Computed values

In3N2Sb (I-4m2) by MACE-MPA-0 (machine-learned potential) -> average volume per atom 21.4 Å³/atom
ordered CuGa0.5Al0.5O2 (P-3m1), uniaxial [0001] strain of -1% by DFT (PBEsol) -> mean ε_trans 0.307 %
rutile VO2 (P42/mnm) by DFT (PBE) -> heat of formation -2.29 eV/atom [experiment: formation enthalpy = -713 kJ/mol (tetragonal)]
In2AlN3 (P-3m1), uniaxial [11-20] strain of +2.4% by HSE06@PBE -> calculated bandgap energy 1.78 eV
NaBiO3 (R3c), R3c before relaxation by DFT (PBEsol) -> Hill shear modulus 57.55 GPa, E_Hill 144.8 GPa, energy relative to the R-3c phase -7.22 meV/atom, Poisson's ratio from the Hill-averaged bulk and shear moduli 0.258, longitudinal wave velocity of the polycrystalline aggregate 5.023 km/s
SnPtS2Se2 (P-3m1) by PBE+D3(BJ) -> calculated bandgap energy 0.00 eV
MnP-type PtGe (Pnma), uniaxial [010] strain of +2% by DFT (PBE) -> distance from platinum to the furthest atom in its first coordination sphere 3.043 Å, mean ε_trans -0.727 %
CaPt5 (P6/mmm) by DFT (PBE) -> average volume per atom 18.5 Å³/atom
AlGa3O6 (R-3) by r2SCAN meta-GGA -> calculated Eg^dir 4.329 eV [experiment: Al0.5Ga1.5O3 (alloy, monoclinic beta, C2/m): band gap = 5.15 eV (film, XPS energy loss onset)]
ZnTeO4 (F-43m) by MS2 -> me* 0.28 m0
PbCaTi2O6 (I-42m) by SCAN (remark: doubtful: it includes the strain energy of another functional's geometry) -> heat of formation -3.03 eV/atom
In2SbBi (P21/m), +2.4% biaxial (001) strain at constant perpendicular cell length by DFT (PBEsol) -> average nearest-neighbor distance ⟨dNN⟩ 3.050 Å, shortest Bi nearest-neighbour distance 3.107 Å, distance from bismuth to the furthest atom in its first coordination sphere 3.120 Å